delafossite AgO₂Yb / r2SCAN / formation energy per atom -2.24 eV per atom
fluorite-type AuGa₂ / PBE / cell volume per atom 20.0 A^3/atom [experiment: volume 18.57 Å³/atom (diffraction)]
Ir₂Re (I4/mmm), (001) slab / PBE / work function 4.98 eV
BiGeRh₂ (P2₁/c) / r2SCAN / ρ_calc 11.32 g/cc / formation energy ΔEcp relative to the most competing phases 7 meV per atom / E_coh 4.66 eV per atom / density of states at the Fermi level 0.39 per eV per atom
Sr2Ca(BO3)2 (C2/m) / r2SCAN / depth of the hole polaron level 2.01 eV / self-trapping energy of the hole polaron 0.78 eV
LaPt2Ge2 (I4/mmm) / r2SCAN / net spin moment 0.00 μB per atom
In2O3: In2O3 with 4 F added and 1 O removed, in charge state −1, structure 62d910 / our DFT code (PBEsol) / energy relative to the starting structure 0.16 eV
strained W–4Re (glide component −1%, normal component +0.5%) / VASP (PBE) with frozen cores (remark: counted from the easy core) / hard-core energy 146 meV per b
VIrSb (F-43m) / r2SCAN / max. atomic moment 1.52 μB / magnetization 0.00 T / absolute spin polarisation at the Fermi level 0.0 % / energy by which FM order is favored over the best competing order -42 meV per magnetic atom
crystal of WSe₂ grown at anion share 0.66 and a temperature of 1100 °C, with niobium doping of 10^20.6 per cm³ / our DFT code (r2SCAN) / log10 of the hole concentration in cm⁻³ 20.60 / log₁₀ solid solubility (cm⁻³) 21.08 / chemical potential excess over saturation -0.328 eV
ScPt3B (P4mm) / r2SCAN / calculated energy gap 0.00 eV
Cu₂GeK₂S₄ (P2/c) / r2SCAN / formation energy per atom -0.82 eV per atom
Ca₂CdPd₂ (Immm), (112) slab / r2SCAN / work function 3.22 eV
indium antimonate (I4₁md) / a learned potential, on slabs that it relaxed and DFT didn't / area-weighted surface energy of the Wulff shape (MLIP-relaxed slabs, no DFT relaxation) 1.54 J/m² / surface area share of the dominant form in the equilibrium morphology (slabs relaxed by ML potential, not DFT) 39 % / equilibrium crystal shape (ECS) flatness (slabs relaxed by ML potential, not DFT) 1 / elongation of the equilibrium crystal shape from slabs relaxed with a machine-learned potential rather than DFT 1.61 / Wulff particle sphericity Ψ (surface slabs relaxed by a machine-learning force field, not DFT) 0.92
antiperovskite AlLa₃N (Pm3̄m), (110) slab / r2SCAN+rVV10 / work function 2.30 eV
magnesium-doped AlSb with a dopant concentration of 10^17.52 cm⁻³, annealed at 450 °C after growth at 680 °C, an anion share of 0.3 and a hydrogen partial pressure of 10^−1 bar / HSE (33% exact exchange) defect energies in mass action (remark: an upper limit) / log10 of the compensating charge density in e/cm³ 12
Se₄TeZn₅ (I4̄m2) / HSE06 / calculated energy gap 2.13 eV
MoS2: monolayer MoS2 with 2 Ni and 1 Re added, and 1 Mo and 1 S removed, structure 5ef1a2 / r2SCAN / energy relative to the starting structure -0.19 eV
ZrO2: monoclinic ZrO2 with 1 C and 1 Y added, and 1 Zr removed, in charge state −1, structure 15412d / our DFT code (PBEsol) / energy relative to the starting structure 0.01 eV
AlCaGeH (P3m1) / r2SCAN+rVV10 / formation energy per atom -0.56 eV per atom
sodium-doped SnS with a dopant concentration of 10^18.7 cm⁻³, annealed at 250 °C after growth at 370 °C, an anion share of 1 and a hydrogen partial pressure of 10^0 bar / HSE (33% exact exchange) (remark: hydrogen from H2 or its compound with the anion, whichever gives it the lower chemical potential) / acceptor transition level relative to the VBM 0.00140 eV
BaO₅Os (Cm) / r2SCAN+rVV10 / formation energy per atom -1.71 eV per atom
Au₂Si₄SrTh₂ (P6̄m2) / PBE / formation energy per atom -0.73 eV per atom
bismuth trichloride (P3̄) / HSE06+D3 / net spin moment 0.00 μB per atom
tetragonal tungsten(VI) oxide (P4/ncc) / HSE06 / calculated lowest direct bandgap 2.37 eV [experiment: WO3 (P21/c): smallest direct gap 3.5 eV (direct optical gap, photoelectrochemical)]
Pb5O4I2 (C2/m), (100) surface / r2SCAN+rVV10 / surface energy per unit area 0.30 J/m²
GaLa₂Rh₂ (C2/c), (111̄) slab / RPBE / RPBE molecular adsorption energy of N₂ -0.73 eV
Lu₂N₃OY₂ (P4/mmm), (001) slab / PBE / surface energy per unit area 1.07 J/m²
orthorhombic YF3 (Pnma) / r2SCAN / cell volume per atom 12.0 A^3/atom [experiment: volume 11.95 Å³/atom (diffraction)]
sodium hexafluorotantalate (R3̄) / r2SCAN / cell volume per atom 16.9 A^3/atom
double perovskite Ba2YSbO6 (Fm-3m), (100) surface / r2SCAN / surface energy per unit area 1.17 J/m²
CaZnOSe (P63mc) / r2SCAN / ρ_calc 4.45 g/cc / formation energy ΔEcp relative to the most competing phases 24 meV per atom / E_coh 4.24 eV per atom